Computed values

[DFT-HSE06] chalcopyrite ZnSiN₂, ε_biax = -1.2% in the (001) plane: calculated min. direct gap = 4.885 eV
[DFT-r2SCAN] GaAsSSe₃ (P1, #1): calculated min. direct gap = 1.612 eV
[HISS] GeSi₅C₆ (Pmm2, #25): calculated min. direct gap = 2.686 eV
[HSEsol] Ca₄BiTe₂Br (I4/mmm, #139): calculated min. direct gap = 1.666 eV, hole effective mass (harmonic mean over directions) = 0.449 m0
[r2SCAN+rVV10] ZnPbSSe (P6̄m2, #187): calculated min. direct gap = 0.796 eV
[r2SCAN0] Sc5Al3N8 (R-3m): calculated min. direct gap = 3.768 eV
[DFT-r2SCAN] PbMg4S3Se2 (C2/m): calculated min. direct gap = 2.768 eV
[WC] Pb₃HgSe₂Te₂ (R3m, #160): calculated min. direct gap = 0.873 eV
[DD-r2SCANH] RbKLi₂Se₂ (P4mm, #99), lattice fixed to that of RbKLi₂S₂: calculated min. direct gap = 4.901 eV
[DFT (LDA)] Li₂MgZnAs₂ (P4̄m2, #115): calculated min. direct gap = 1.077 eV
[M05] orthorhombic MgSiN₂ (Pna2₁, #33), ε_[100] = +2.4%, uniaxial: calculated min. direct gap = 7.219 eV [lab value: MgSiN2 (Pna21): smallest direct gap = 6.35 eV (film, optical transmittance)]
[CAM-B3LYP] Ba₂AgAuO₄ (C2/m, #12), lattice fixed to that of Sr₂AgAuO₄: calculated min. direct gap = 6.163 eV
[DFT-PBEsol] zinc-blende MgSe: calculated min. direct gap = 2.524 eV [lab value: band gap = 4.0 eV (zincblende)]
[DFT (LDA)] SbS₂ (C2/m, #12), ε_biax = +0.5% in the (001) plane: calculated min. direct gap = 0.387 eV
[HISS] HfSiO₄ (I4₁/a, #88), lattice fixed to that of TiSiO₄: calculated min. direct gap = 8.235 eV
[SCAN+rVV10] Mg₃ZnO₄ (Pm3̄m, #221), at 5 GPa: calculated min. direct gap = 4.545 eV
[mTASK] rock-salt PbSe (Fm-3m): calculated min. direct gap = 1.478 eV [lab value: smallest direct gap = 0.29 eV (rocksalt, 300 K)]
[DFT-HSE06] Ga₂TaBiO₈ (Cmmm, #65), lattice fixed to that of Ga₂TaSbO₈: calculated min. direct gap = 2.165 eV
[sX-LDA] Al3BN2P2 (P-4m2): calculated min. direct gap = 0.797 eV
[DFT-PBEsol] GeSnO₃ (R3̄, #148), lattice fixed to that of CdSnO₃: calculated min. direct gap = 1.273 eV
[DFT-HSE06] Cu₂GeS₂Se (Imm2, #44), ε_biax = +0.5% in the (001) plane (remark: doubtful): calculated min. direct gap = 0.722 eV
[evGW0@r2SCAN] Rb₄SeTe (R3̄m, #166), ε_biax = -1.2% in the (112̄0) plane: calculated min. direct gap = 3.729 eV
[evGW@r2SCAN] Rb₄HCl₂Br (P2/m, #10): calculated min. direct gap = 7.171 eV
[HISS] Rb₂CaThO₄ (P2/m, #10), +3.6% (010) biaxial strain, out-of-plane dimension fixed: calculated min. direct gap = 5.019 eV